DFT results

Mg2Cd5S5Se2 in Cm; DFT-PBEsol; directionally averaged hole effective mass (harmonic mean): 0.381 m_e; optical transition energy (median): 5.469 eV
orthorhombic SnZn2PbTe4 in Pmmm; MVS (remark: doubtful: the average over energy may be far from the value at the Fermi level itself, and can even change the other way); mean density of states in a window of roughly ±0.2 eV centred on E_F: 0.204 states/eV per atom
Ta2TiSi3C6 in P3m1, +3% biaxial strain in the (11-20) plane, other dimensions held; DFT-PBEsol; strain energy: 30.99 meV per atom; avg. in-plane stress (+ = tension): 13.06 GPa
trigonal GaCrCu2O4 in P-3m1, spins up-up-down; DFT-HSE06; calculated electronic band gap: 2.82 eV; vs experiment: CuGa0.5Cr0.5O2 (alloy, rhombohedral delafossite, R-3m): band gap = 2.79 eV (film, 300 K, UV-Vis transmittance)
Nb2O5 in Pmma; vdW-DF-C09; calculated electronic band gap: 1.19 eV; vs experiment: Nb2O5 (phase not stated): band gap = 3.49 eV
Pb2Cd3SnS6 in P3m1; DFT-r2SCAN; calculated electronic band gap: 0.49 eV
B20 MnSi in P213, +1% biaxial strain in the (110) plane; DFT (LDA); calculated electronic band gap: 0.00 eV; vs experiment: unstrained MnSi (P213): band gap = 0 eV (a metal, no gap)
trigonal ordered In0.5Ga0.5As0.5Sb0.5 in P3m1, on the lattice of InGaPSb; DFT (LDA); mean density of states in a window of roughly ±0.2 eV centred on E_F: 0.125 states/eV per atom
TiPd3 in Pmmn, +3% biaxial strain in the (001) plane, other dimensions held; SOGGA; calculated electronic band gap: 0.00 eV
monoclinic Bi2Ge2S7 in C2/m; DFT-r2SCAN (remark: doubtful: two programs disagree under PBEsol); directionally averaged hole effective mass (harmonic mean): 0.568 m_e
tetragonal FeLiSe2 in I-42d; DFT-r2SCAN (remark: not the ground state; doubtful: it relaxed to a cell whose proportions differ from the given one's by over 8%); mean density of states in a window of roughly ±0.2 eV centred on E_F: 0.312 states/eV per atom; DOS spin polarization near E_F: -36.90 %; max. atomic spin moment m_s: 3.805 Bohr magnetons
monoclinic HgAu2SiSSe3 in Cm; DFT-PBEsol (remark: doubtful); directionally averaged hole effective mass (harmonic mean): 0.456 m_e
In2Ga3As5 in Imm2, +3% biaxial strain in the (001) plane, other dimensions held; DFT-r2SCAN; mean NN distance: 2.533 Å; shortest center-to-vertex distance in the As coordination polyhedron: 2.501 Å; longest center-to-vertex distance in the As coordination polyhedron: 2.691 Å
cubic AlCoMn2 in F-43m, +1.5% biaxial strain in the (110) plane, other dimensions held; DFT-PBEsol (remark: doubtful); calculated electronic band gap: 0.00 eV
orthorhombic NaP3O4Br2 in Amm2; DD-RSH-CAM+SOC; calculated direct band gap: 2.385 eV
In3Cu2Co2Sb3 in P3m1; PET-OMat-S (machine-learned potential); average volume per atom: 19.9 Å3/atom